Computed values

We ran r2SCAN+D3(BJ) on C<sub>6</sub>H<sub>12</sub>N<sub>2</sub>S<sub>4</sub> [No. 2] (pressurized to 2 GPa) and found that its theoretical bandgap energy is 0.45 eV. We ran r2SCAN+D3(BJ) on CTe<sub>2</sub> [No. 62] and found that its theoretical bandgap energy is 0.88 eV. We ran GW (G0W0 from PBEsol) on GaAl2PAs2 [Imm2] (-3% biaxial strain in the (100) plane) and found that its theoretical bandgap energy is 1.49 eV. We ran DFT (PBEsol) on Br<sub>5</sub>ClGeRb<sub>2</sub> [No. 107] ((001) plane strained biaxially by +2.4%) and found that its theoretical bandgap energy is 0.82 eV. We ran M06 on β-acetonitrile (C<sub>2</sub>H<sub>3</sub>N) [No. 36] (uniaxially strained by +4.5% along [010]) and found that its theoretical bandgap energy is 8.91 eV. We ran CAM-B3LYP on ordered Na<sub>3</sub>OCl<sub>0.5</sub>Br<sub>0.5</sub> [No. 65] and found that its theoretical bandgap energy is 6.48 eV. When CoFePd<sub>6</sub> [No. 123] is calculated with PBEsol+DMFT, the theoretical bandgap energy is 0.00 eV. We ran HISS+SOC on C<sub>25</sub>H<sub>20</sub>BrNO<sub>3</sub> [No. 1] (pressurized to 1.5 GPa) and found that its theoretical bandgap energy is 4.47 eV. When Se<sub>8</sub>TaZr<sub>3</sub> [No. 166] is calculated with DFT-LDA, the theoretical bandgap energy is 0.00 eV. We ran r2SCAN+SOC on ZrIrSi [Pnma] (on the lattice of NbIrSi) and found that its theoretical bandgap energy is 0.00 eV. In experiments on unstrained ZrIrSi (C37 (Co2Si type), Pnma), the band gap is 0 eV (a metal, no gap). When AlAs<sub>4</sub>B<sub>3</sub> [No. 160] (uniaxially strained by +1% along [1-100]) is calculated with DFT (r2SCAN), the theoretical bandgap energy is 0.35 eV. We ran HISS on SiH2Br2 [C2/c] (at 4 GPa) and found that its theoretical bandgap energy is 6.43 eV. When Cd<sub>2</sub>Cl<sub>6</sub>Mg [No. 12] (in the unit cell of MgZn<sub>2</sub>Cl<sub>6</sub>) is calculated with GW (G0W0 from PBE), the theoretical bandgap energy is 5.88 eV. When HfMn<sub>2</sub>Zn<sub>3</sub> [No. 123] (in the unit cell of HfTi<sub>2</sub>Zn<sub>3</sub>) is calculated with PBEsol+DMFT, the theoretical bandgap energy is 0.00 eV. When PtRu<sub>3</sub> [No. 44] is calculated with HSE03, the theoretical bandgap energy is 0.00 eV. When SeTeZr [No. 24] is calculated with GW (G0W0 from PBEsol), the theoretical bandgap energy is 2.09 eV. When AgCu<sub>2</sub>PSe<sub>4</sub> [No. 121] is calculated with hybrid DFT (HSE06), the theoretical bandgap energy is 1.45 eV. When ordered Mg<sub>0.125</sub>Hg<sub>0.5</sub>Zn<sub>0.375</sub>S [No. 156] is calculated with hybrid DFT (HSE06), the theoretical bandgap energy is 1.49 eV. We ran HISS on Al<sub>4</sub>Co<sub>2</sub>IrPt [No. 166] and found that its theoretical bandgap energy is 0.00 eV. When CdMg<sub>2</sub>Se<sub>2</sub>Te [No. 36] is calculated with PBE0, the theoretical bandgap energy is 3.44 eV. When PSc<sub>2</sub>Se [No. 59] (+1.5% biaxial strain parallel to (001), zero out-of-plane strain) is calculated with r2SCAN+SOC, the theoretical bandgap energy is 0.00 eV. We ran N12 on C<sub>7</sub>H<sub>8</sub>Te [No. 4] and found that its theoretical bandgap energy is 2.63 eV. When S [No. 58] (pressurized to 4.5 GPa) is calculated with HSE06+D3(BJ), the theoretical bandgap energy is 2.49 eV. When S (Fddd) at ambient pressure is measured, the band gap is 2.6 eV (300 K). When Al<sub>2</sub>C<sub>6</sub>Cl<sub>10</sub>N<sub>2</sub>S<sub>4</sub> [No. 2] (+2% axial strain along [001] at fixed cross-section) is calculated with DD-r2SCANH, the theoretical bandgap energy is 2.57 eV. When VFeNi4 [Cmmm] is calculated with DFT-LDA, the theoretical bandgap energy is 0.00 eV. We ran HSE06+D3(BJ) on Nb<sub>2</sub>S<sub>10</sub>Sn<sub>3</sub> [No. 12] (sheared by +4.5% between the [010] and [100] axes) (remark: doubtful: the cells may differ in a second way, such as a distortion that only some of them made, so their differences needn't come from the stated change) and found that its theoretical bandgap energy is 0.80 eV. When ordered Cd<sub>0.125</sub>Zn<sub>0.875</sub>O [No. 156] (+2% biaxial strain parallel to (11-20), zero out-of-plane strain) is calculated with hybrid DFT (HSE06), the theoretical bandgap energy is 1.71 eV. When ordered Ta<sub>0.5</sub>Nb<sub>0.5</sub>Zn<sub>3</sub> [No. 123] is calculated with HSE12s, the theoretical bandgap energy is 0.00 eV. We ran HISS on Mn3Cu3Se8 [R-3m] (spins parallel) and found that its theoretical bandgap energy is 0.00 eV. We ran rMGGAC on TaP [I41md] (+3% biaxial strain in the (100) plane) and found that its theoretical bandgap energy is 0.00 eV. When unstrained TaP (I41md) is measured, the band gap is 0 eV (metallic, no gap). We ran CAM-B3LYP on In<sub>2</sub>S<sub>2</sub>Se [No. 166] and found that its theoretical bandgap energy is 3.27 eV. We ran r2SCAN+D3(BJ) on SSe<sub>5</sub>SnTi<sub>2</sub> [No. 8] and found that its theoretical bandgap energy is 0.00 eV.